Simulation summary

- CoNi2 (space group Fm-3m): optB88-vdW magnetization M 1.03 Bohr magnetons per atom
- lead tin antimonide (PbSnSb2) (space group R3m), at 2 GPa: PBE+D3(BJ) a 4.313 angstrom, unit cell dimension c 27.82 angstrom, D_calc 6.329 g/cc, mean distance to the closest neighbouring atom 2.830 angstrom, shortest Pb–neighbor distance in the first coordination shell 2.936 angstrom, longest center-to-vertex distance in the Pb coordination polyhedron 2.936 angstrom
- tungsten molybdenum nitride (WMoN2) (space group P-3m1), +0.5% uniaxial strain along [0001]: r²SCAN electronic DOS in a window of about ±0.2 eV centered on the Fermi energy 0.435 states/eV per atom, mean carrier speed at the Fermi energy 7.501 10⁵ m/s
- GaS, sheet: LDA mean 2D Young's modulus 86.54 N/m
- Li2CO3 (space group C2/m): HSE06@PBE computed band gap 6.58 eV; vs expt.: Li2CO3 (C2/c): optical gap 7.5 eV (roughly, between 7.1 and 7.6 eV by the onset's assumed shape, at 295 K, by reflection electron energy loss spectroscopy)
- FeTaO2Se2 (space group P2/m), +1.5% uniaxial strain along [001]: PET-OMat-S (machine-learned potential) cell volume per atom 16.9 Å^3/atom
- cesium sodium lutetium chloride (Cs2NaLuCl6) (space group Fm-3m), on the lattice of Cs2NaLaCl6: PBE0@PBE computed smallest valence-to-conduction band gap at the same k-point 7.060 eV
- WMoTe4 (space group P-3m1): rVV10 D_calc 8.222 g/cc, mean distance to the closest neighbouring atom 2.767 angstrom, a 3.598 angstrom, unit cell dimension c 28.48 angstrom, average nearest-neighbor distance at the 3-coordinate Te site 2.767 angstrom